Compound & Symmetry & System & Functional & Remark & Result & observed \\
\hline
SiSe2 & Ibam & - & LDA & - & calculated VBM–CBM gap 1.32 eV & SiSe2 (phase not stated): band gap 2.4 eV \\
orthorhombic cobalt nickel boride CoNiB₂ & Amm2 & - & LDA & - & E_f -0.40 eV/atom & - \\
tetragonal Cd₂TeSe & P4/nmm & 2:2 superlattice & PW91 & doubtful & density of states within about 0.4 eV of the Fermi energy 0.278 states/eV per atom & - \\
EuSrAgAuAs2 & P3m1 & 1 + 1 superlattice & PBEsol & - & E_f -0.88 eV/atom & - \\
orthorhombic Ni₄SbPAs₂ & Pmm2 & 1:1 superlattice & r2SCAN & - & density of states within about 0.4 eV of the Fermi energy 0.498 states/eV per atom & - \\
trigonal Fe-Co-Ni-Pd compound Fe₂Co₂NiPd & P3m1 & 1:1 superlattice & PBEsol & - & volume per atom 11.5 Å³/atom & - \\
Pd4SiGe3 & Pm & - & PET-OMat-S (machine-learned potential) & - & VRH shear modulus G 43.85 GPa; aggregate Young's modulus Y (VRH) 117.9 GPa; maximum zone-centre vibrational frequency of the computational cell 321.2 cm⁻¹; ν_H 0.345; polycrystalline longitudinal sound velocity 4.641 km/s; S-wave velocity of the polycrystalline material 2.260 km/s & - \\
orthorhombic Mn-Ni-Co compound MnNi₆Co & Amm2 & - & MEAM (force field) & - & volume per atom 11.1 Å³/atom & - \\
CaF2-type nickel disilicide & - & - & PET-OMat-S (machine-learned potential) & - & E_f -0.35 eV/atom & formation enthalpy -20.7 kcal/mol (CaF2 type) \\
Si₃H & - & nanosheet, 2L, θ = 180°, H atop H & PBE0@PBE & - & valence band maximum below the vacuum level 5.29 eV & - \\
cubic Nb-Ir-Au compound Nb₆IrAu & Pm3̄ & 1:1 superlattice & PET-MAD-S 1.6 (machine-learned potential) & - & VRH shear modulus G 37.76 GPa; aggregate Young's modulus Y (VRH) 105.3 GPa; maximum zone-centre vibrational frequency of the computational cell 277.7 cm⁻¹ & - \\
monoclinic tantalum niobium antimonide TaNbSb₄ & P2/c & 2:2 superlattice & PBEsol & - & mean Ta–neighbor distance (9 nearest neighbors) 2.915 angstrom; mean Nb–neighbor distance (9 nearest neighbors) 2.914 angstrom & - \\
monoclinic Cr-Mo-Ni compound CrMoNi₆ & P2₁/m & 2:2 superlattice & PBE & not the ground state & net spin moment 0.19 μB per atom & - \\
tetragonal lanthanum platinum germanide LaPtGe & I4₁md & - & r2SCAN & - & a-axis length 4.290 angstrom; c-axis length 15.02 angstrom; ρ 9.767 g/cm^3; average nearest-neighbor distance 2.746 angstrom; mean Ge–neighbor distance (3 nearest neighbors) 2.490 angstrom & a = 4.266, c = 14.965 Å (tetragonal LaPtSi-type, ordered ternary variant of alpha-ThSi2, 300 K, powder XRD) \\
monoclinic Co₂Ni₂Si₃Ge & Pm & 1:1 superlattice & GFN1-xTB (tight binding) & - & volume per atom 12.9 Å³/atom & - \\
NaAgCl2 & P4/mmm & 1 + 1 superlattice & r2SCAN & - & harmonic average of the effective mass of holes over crystal directions 0.685 m₀ & - \\
indium gallium selenide InGaSe₂ & - & nanosheet, bilayer, 0° twist, Se at the hollow site & HSE06 & - & calculated VBM–CBM gap 1.77 eV & - \\
tetragonal Sr₂SeS & P4/nmm & 2:2 superlattice & PBE & - & calculated VBM–CBM gap 2.28 eV & - \\
tetragonal CsSnClIBr & P4/mmm & 2:2 superlattice & PBE & - & CBM effective mass 0.12 m₀ & - \\
monoclinic aluminum vanadium selenide AlVSe₄ & P2/m & - & HSE06 & - & net spin moment 0.09 μB per atom & - \\
Cd2PCl & P3m1 & - & PBEsol0 & - & calculated VBM–CBM gap 0.00 eV & - \\
monoclinic Pd₂SiGe & P2₁/c & 2:2 superlattice & PET-OMAD-S (machine-learned potential) & - & K_0 146 GPa & - \\
rhombohedral Y₂CF & R3̄m & - & LDA & - & volume per atom 15.1 Å³/atom & - \\
Zr4CN3 & C2/m & - & PBEsol & - & E_f -1.75 eV/atom & - \\